## GaSnSbO6 (P42nm)
r2SCAN results
K0: 213 GPa

## O4 S3 Y4 (Amm2, No. 38)
r2SCAN results
K0: 102 GPa

## Ca12Fe4GaAl3Zr8Si4O48 (C2)
r2SCAN+U results
K0: 132 GPa

## Al4 Ba1 Pd1 (Pmma, No. 51)
r2SCAN results
K0: 56 GPa

## Sn(SCN)F (Pnma)
r2SCAN+rVV10 results
K0: 18 GPa

## Sr3Sc2O5Br2 (I4/mmm)
r2SCAN results
K0: 50 GPa

## As1 Ge1 Nb1 (P4/nmm, No. 129)
r2SCAN results
K0: 148 GPa

## Al3 Pu2 Si4 (Cmce, No. 64)
r2SCAN results
K0: 88 GPa

## gehlenite Ca2Al2SiO7
r2SCAN results
K0: 113 GPa
experimental value: Ca2Al2SiO7 (alloy, P-421m): bulk modulus = 106.1 GPa (synchrotron X-ray diffraction)

## Ni1 Te2 Zr1 (Cmce, No. 64)
r2SCAN+rVV10 results
K0: 37 GPa

## 1:2 ordered perovskite Ba3CaNb2O9
r2SCAN results
K0: 130 GPa

## A-site-ordered perovskite CaCu3Ru4O12
r2SCAN results
K0: 238 GPa

## N3 Y4 (R-3m, No. 166)
r2SCAN+D4 results
K0: 116 GPa

## Ge2 Pd7 Tl1 (I4/mmm, No. 139)
r2SCAN results
K0: 152 GPa

## KTlCO3 (C2/m)
r2SCAN+rVV10 results
K0: 24 GPa

## Ca15 Cu16 Fe1 O32 (I4/mmm, No. 139)
r2SCAN+U results
K0: 137 GPa

## CsZnF4 (C2/c)
r2SCAN results
K0: 35 GPa

## Fe3 Pd13 (Im-3m, No. 229)
r2SCAN results
K0: 186 GPa

## Bi1 F20 Sb3 (C2, No. 5)
r2SCAN+rVV10 results
K0: 20 GPa

## Bi1 Sc1 Se3 (Pnma, No. 62)
r2SCAN results
K0: 33 GPa

## Hf1 Mo1 Nb2 (F-43m, No. 216)
r2SCAN results
K0: 172 GPa

## Sc8ZrN6 (R-3)
LDA results
K0: 141 GPa

## In1 Na1 Pd3 Sn1 (P3m1, No. 156)
r2SCAN results
K0: 88 GPa

## B1 Ni3 (Pnma, No. 62)
PBEsol results
K0: 256 GPa